rhombohedral MgZn4S4Te (R3m) by DFT-LDA -> atomic volume 21 Å³ per atom
tetragonal MgCd2HgS4 (I-42m), -0.5% isotropic strain within the (001) plane by PET-OMat-S (machine-learned potential) -> atomic volume 25 Å³ per atom
orthorhombic CdZnTe2 (Pmm2), +1% isotropic strain within the (001) plane by HSE -> atomic volume 32 Å³ per atom
orthorhombic SiGe (Imm2), at 0.5 gigapascals by PET-OMat-S (machine-learned potential) -> atomic volume 23 Å³ per atom
tetragonal Zn2Pt5Cu (I4/mmm) by r²SCAN -> atomic volume 14 Å³ per atom
trigonal InAlP2 (P3m1) by GFN1-xTB (tight binding) -> atomic volume 24 Å³ per atom
B1-MoN (Fm-3m) by r²SCAN -> atomic volume 10 Å³ per atom; vs measured: MoN (P63mc): volume = 10.01 Å³/atom (diffraction)
Cs2SrCdBr6 (Fm-3m) by HSE -> atomic volume 38 Å³ per atom